Within HSE06+D3, PbBi2Po4 in R-3m (remark: without spin-orbit coupling) is found to have a calculated E_gap of 0.17 eV.
Mg17Ga12 in I-43m, No. 217 was studied in DFT (r2SCAN), where its spectral bandwidth of optical hyperbolicity equals 0.00 eV, its chroma C* equals 1, its L* equals 93, its a* (CIE 1976 L*a*b*) equals 0.00, its CIE b* equals -1 and its minimum principal-axis plasma energy ħω_p,min equals 3.98 eV.
Within DFT (r2SCAN), MgHg2 in P6222, No. 180 is found to have a volume per atom of 21.9 Å3/atom. Experiment gives MgHg2 (I4/mmm) a volume of 21.60 Å³/atom (diffraction).
Pd2Si in I4/mmm was studied in DFT (r2SCAN), where its shear modulus G equals 45 GPa and its tensile modulus equals 124 GPa.
Within HSEsol, Li3TaZn2As4 in P-42m, No. 111 (non-spin-polarized) is found to have a calculated E_gap of 1.71 eV.
Ba3Bi4 in P213, No. 198 (temperature: 300, bands: hse06, carriers: holes, doping: 19) was studied in r2SCAN's bands fitted to HSE06's (with spin-orbit coupling), where its E_CBM − E_VBM of the bands used (HSE06+SOC) equals 0.24 eV.
Within r2SCAN, harmonic, Li5Ge3Sb in Amm2, No. 38 is found to have a lowest zone-centre optical mode frequency calculated with r2SCAN (negative if imaginary) of -99 cm^-1, a highest optical phonon frequency at the Gamma point calculated with r2SCAN without LO/TO splitting of 477 cm^-1, a lowest r2SCAN vibrational frequency among modes that double the unit cell (negative for an imaginary mode) of -129 cm^-1, a frequency of the most unstable phonon mode from r2SCAN (negative, or 0 if all modes are stable) of -129 cm^-1 and a maximum phonon energy ħω_max (r²SCAN) of 478 cm^-1.
CaLa5 in P-3m1, No. 164 was studied in DFT (r2SCAN), where its volume per atom equals 39.4 Å3/atom.
Cr3O8 in Cmmm, No. 65 was studied in Meep, on r2SCAN, where its wire-grid polarizer extinction ratio at 365 nm equals 16.9 dB and its WGP transmission T (λ = 365 nm) equals 61 %.
Zr2TiN4 in Pnma, No. 62 was studied in DFT (r2SCAN), where its net magnetization equals 0.00 μ_B/atom.
TiW in Cmmm was studied in DFT (r2SCAN), where its D_calc equals 11.98 g/cc, its energy above the convex hull of competing phases equals 62 meV atom⁻¹, its cohesive energy of the solid equals 6.32 eV per atom and its Fermi-level density of states equals 0.99 per eV per atom.
Within DFT (r2SCAN), the (001) surface of PbCrO4 in I41/a, No. 88 (non-spin-polarized) is found to have an ionization potential of 7.32 eV.